Simulation summary

At the DFT-PBEsol level, Ti$_{3}$Ru in Fm-3m, No. 225 shows an average volume per atom of 15 Å^3/atom.

According to DFT (r2SCAN), ScTiIrGa in P4mm, No. 99 has an average volume per atom of 17 Å^3/atom.

At the DFT (r2SCAN) level, Ca3Pd6Sn2Pb in C2/m shows an average volume per atom of 21 Å^3/atom.

At the PET-OMat-S (machine-learned potential) level, Cs$_{2}$NiO$_{2}$ in I4/mmm, No. 139 shows an average volume per atom of 27 Å^3/atom.

According to HISS, CuGeF$_{6}$ in P-1, No. 2 has an average volume per atom of 12 Å^3/atom.

At the MACE-MPA-0+D3(BJ) (machine-learned potential) level, RbNaPtH$_{2}$ in R3m, No. 160 shows an average volume per atom of 23 Å^3/atom.

When unstrained LiC2HO2 (P-1) is measured, the volume is 9.79 Å³/atom (120 K, diffraction). At the DFT (r2SCAN) level, LiC$_{2}$HO$_{2}$ in P-1, No. 2 (uniaxial strain ε = -1.5% along [100]) shows an average volume per atom of 10 Å^3/atom.

According to mBEEF, PtFe2Pd in P4/mmm has an average volume per atom of 14 Å^3/atom.

At the PET-OMat-S (machine-learned potential) level, CaPdGeSi2 in I4mm shows an average volume per atom of 19 Å^3/atom.

According to SevenNet-0 (machine-learned potential), HfTi$_{3}$Ga$_{2}$N$_{2}$ in P3m1, No. 156 has an average volume per atom of 14 Å^3/atom.

At the r2SCAN+rVV10 level, Mn$_{3}$Zn$_{2}$Al in Cmmm, No. 65 shows an average volume per atom of 14 Å^3/atom.

At the DFT (r2SCAN) level, K$_{2}$LaAgI$_{6}$ in P-3m1, No. 164 shows an average volume per atom of 45 Å^3/atom.

According to PET-OMAD-S (machine-learned potential), Hg$_{2}$SeTe in P3m1, No. 156 (uniaxial strain ε = +2.25% along [1-100]) has an average volume per atom of 32 Å^3/atom.

At the DFT-PBEsol level, Ba$_{2}$Ir in P6$_{3}$mc, No. 186 shows an average volume per atom of 40 Å^3/atom.

According to HSE06+D3, Zr$_{2}$PtS$_{6}$ in P-3m1, No. 164 (uniaxial strain ε = +1% along [1-100]) has an average volume per atom of 22 Å^3/atom.

At the DFT-PBEsol level, BaSrCaAs$_{2}$ in Cmc2$_{1}$, No. 36 shows an average volume per atom of 33 Å^3/atom.

At the DFT (r2SCAN) level, TiNbAl in P63/mmc shows an average volume per atom of 17 Å^3/atom.

According to SOGGA11, Sn$_{2}$GeSe$_{3}$ in P3m1, No. 156 (biaxial ε$_{∥}$ = +1.6%, (11-20) plane) (remark: doubtful) has an average volume per atom of 24 Å^3/atom.

At the HSE12 level, Ba$_{2}$RuAlO$_{6}$ in Fm-3m, No. 225 (remark: not the ground state) shows an average volume per atom of 12 Å^3/atom.

At the r2SCAN+rVV10 level, Mn6N in P-31m (-0.8% biaxial strain in the (0001) plane) shows an average volume per atom of 10 Å^3/atom.

At the DFT (LDA) level, Ag$_{2}$Ni$_{3}$Sn$_{2}$ in R-3m, No. 166 shows an average volume per atom of 15 Å^3/atom.

In the lab, TaN (P-6m2) shows a volume of 10.78 Å³/atom (diffraction). According to DFT (LDA), θ-tantalum nitride has an average volume per atom of 10 Å^3/atom.

According to DFT (LDA), WMo$_{2}$Re in P4/mmm, No. 123 has an average volume per atom of 15 Å^3/atom.

Experiment gives MnB2 (P6/mmm) a volume of 7.93 Å³/atom (diffraction). According to HISS, AlB2-type manganese diboride in P6/mmm, No. 191 has an average volume per atom of 8 Å^3/atom.